First-principles data

Experimentally, undoped ScCuO2 (3-layer polytype, R-3m) has an optical gap of 3.88 eV (powder, UV-vis absorption spectra). We ran DSH on the Ag_{Cu} defect in delafossite ScCuO2 [R-3m] (1 in 7) and found that its calculated largest spacing between adjacent energy levels near the Fermi level is 4.522 eV and its calculated HOMO-LUMO energy gap ΔE_HL is 4.522 eV.
We ran HSE06 hybrid DFT on a neutral Sc vacancy (10-fold site) in Sc7NiI12 [R-3] (40-atom cell) (remark: doubtful) and found that its calculated largest spacing between adjacent energy levels near the Fermi level is 0.599 eV.
When the neutral Sb_{As} defect (site 1 of 2) in In4Al4As3Sb5 [Cm] (32-atom cell) is calculated with DD-PBE0, the calculated largest spacing between adjacent energy levels near the Fermi level is 0.690 eV and the calculated HOMO-LUMO energy gap ΔE_HL is 0.690 eV.
We ran HSE06 hybrid DFT on Eu substituting for Y in Sr3YRhO6 [R-3c] (1 in 4) (remark: doubtful) and found that its calculated largest spacing between adjacent energy levels near the Fermi level is 2.636 eV.
Experiment gives WO3 (phase not stated) a band gap of 2.8 eV (orthorhombic). When WO3 [P4/nmm] is calculated with optPBE-vdW, the calculated largest spacing between adjacent energy levels near the Fermi level is 0.608 eV and the calculated HOMO-LUMO energy gap ΔE_HL is 0.608 eV.
When a neutral O vacancy in a sheet of CaO4Cl2 (28-atom cell) is calculated with HISS, the calculated largest spacing between adjacent energy levels near the Fermi level is 5.447 eV and the calculated HOMO-LUMO energy gap ΔE_HL is 5.447 eV.
We ran HSE06 hybrid DFT on the Br_{I} defect in AuI [Fddd] (1 in 16) and found that its calculated largest spacing between adjacent energy levels near the Fermi level is 2.694 eV and its calculated HOMO-LUMO energy gap ΔE_HL is 2.694 eV.
We ran HSE06 hybrid DFT on the Hg_{Cd} defect (next to 1 S and 3 Se) in Mg2Cd2S3Se [R3m] (1 in 8) and found that its calculated largest spacing between adjacent energy levels near the Fermi level is 2.039 eV and its calculated HOMO-LUMO energy gap ΔE_HL is 2.039 eV.
When zinc-blende BePo [F-43m] is calculated with DFT (PBEsol), the calculated largest spacing between adjacent energy levels near the Fermi level is 1.464 eV and the calculated HOMO-LUMO energy gap ΔE_HL is 1.464 eV.
When the Ga_{Ge} defect (site 3 of 3) in ordered Ge0.75Si0.25 [Pmma] (1 in 24) is calculated with HSE06 hybrid DFT, the calculated largest spacing between adjacent energy levels near the Fermi level is 0.753 eV and the calculated HOMO-LUMO energy gap ΔE_HL is 0.000 eV.
When Sc substituting for Al in ZnAl2O4 spinel [Fd-3m] (1 in 16) is calculated with DFT-LDA, the calculated largest spacing between adjacent energy levels near the Fermi level is 3.966 eV and the calculated HOMO-LUMO energy gap ΔE_HL is 3.966 eV.
When Ga substituting for In (site 4 of 6) in In6NP3As2 [Cm] (16.7% Ga) is calculated with r²SCAN0, the calculated largest spacing between adjacent energy levels near the Fermi level is 1.362 eV and the calculated HOMO-LUMO energy gap ΔE_HL is 1.362 eV.
When the Pu_{U} defect in K4BaU3O12 [Im-3m] (1 in 6) is calculated with r2SCAN meta-GGA (remark: doubtful), the calculated largest spacing between adjacent energy levels near the Fermi level is 0.908 eV.
We ran revM11 on As substituting for Te in CdGa2Se2Te2 [C2] (1 in 10) and found that its calculated largest spacing between adjacent energy levels near the Fermi level is 5.839 eV, its calculated HOMO-LUMO energy gap ΔE_HL is 5.839 eV, its total magnetization of the cell is 1 Bohr magnetons and its maximum spin magnetic moment on a single atom is 0.407 Bohr magnetons.
When the neutral V_{Se} defect (site 2 of 2) in TaSe2H [R3m] (28-atom cell) is calculated with M08-SO, the calculated largest spacing between adjacent energy levels near the Fermi level is 3.107 eV and the calculated HOMO-LUMO energy gap ΔE_HL is 3.107 eV.
Experimentally, undoped LaGaO3 (Pnma) has a band gap of 4.4 eV. When the Er_{La} defect in rhombohedral LaGaO3 (1 in 6) is calculated with PBE0 (remark: doubtful), the calculated largest spacing between adjacent energy levels near the Fermi level is 6.178 eV.
When In substituting for Ti (site 1 of 2) in Hf2ZrTi2S10 [P3m1] (1 in 6) is calculated with HSE06 hybrid DFT, the calculated largest spacing between adjacent energy levels near the Fermi level is 0.666 eV and the calculated HOMO-LUMO energy gap ΔE_HL is 0.000 eV.
When PtNi3O6 [R3] is calculated with AK13, the calculated largest spacing between adjacent energy levels near the Fermi level is 0.532 eV and the calculated HOMO-LUMO energy gap ΔE_HL is 0.532 eV.
When Ge2Si13As [P1] (far pair) is calculated with r2SCAN meta-GGA, the calculated largest spacing between adjacent energy levels near the Fermi level is 0.428 eV and the calculated HOMO-LUMO energy gap ΔE_HL is 0.000 eV.
When HgZn2S2Se [R3m] is calculated with TASK, the calculated largest spacing between adjacent energy levels near the Fermi level is 1.232 eV and the calculated HOMO-LUMO energy gap ΔE_HL is 1.232 eV.
When Cd5HgTe6 [P1] is calculated with HLE16, the calculated largest spacing between adjacent energy levels near the Fermi level is 1.116 eV and the calculated HOMO-LUMO energy gap ΔE_HL is 1.116 eV.
When the Ge_{As} defect in Fr3Cu3As2 [R-3m] (1 in 8) is calculated with ωB97X (remark: doubtful), the calculated largest spacing between adjacent energy levels near the Fermi level is 4.955 eV.
Experimentally, Bi2OS2 (P4/nmm) has an optical gap of 0.99 eV (from a Tauc plot that assumes a direct transition, at an unstated temperature, by diffuse reflectance, on a powder). We ran r²SCAN+rVV10 on Bi2OS2 [P4/nmm] and found that its calculated largest spacing between adjacent energy levels near the Fermi level is 1.158 eV and its calculated HOMO-LUMO energy gap ΔE_HL is 1.158 eV.
We ran HSE06 hybrid DFT on Zn6S3Se2Te [P3m1] and found that its calculated largest spacing between adjacent energy levels near the Fermi level is 1.174 eV and its calculated HOMO-LUMO energy gap ΔE_HL is 1.174 eV.